Formula; Space group; Case; Method; Remark; Net magnetic moment [μB per atom]; experiment
AlFe₈; I4/mmm; -; DFT-r2SCAN; -; 2.29; -
VPt3; Pm-3m; -2% uniaxial strain along [111]; LAK; doubtful; 0.36; unstrained VPt3 (Pm-3m): saturation moment per atom = 0.025 μB (4.2 K, high-field magnetization to 150 kOe)
Ge₂O₇Ti₂; C2/m; at the lattice parameters of Ti₂Si₂O₇; PBEsol+SOC; -; 0.18; -
Co₃Mn₄Ni; Im3̄m; -; PBEsol+SOC; -; 2.13; -
S₅Se₃Sn₃V; Pm; -; BEEF-vdW; doubtful: it relaxed to a cell whose proportions differ from the given one's by over 8%; 0.07; -
FeTa₅; P4/mmm; -; DFT-PBEsol; -; 0.06; -
CGdSn; P4/nmm; at the lattice parameters of GdSnO; DFT-PBEsol; -; 2.24; -
F₂Fe₂OPb₂S₂; I4/mmm; P = 4 GPa; DFT-HSE06; -; 0.89; -
CrCu3Te2Se2; Cmm2; -; WC; -; 0.13; -
FeMnO₂; P4/mmm; -; DFT-HSE06; -; 2.15; -
Ce₃Na₂RbS₆; C2/m; -; HSE03; -; 0.25; -
BaCo2Sb2; I4/mmm; -; DFT-PBEsol; -; 0.35; -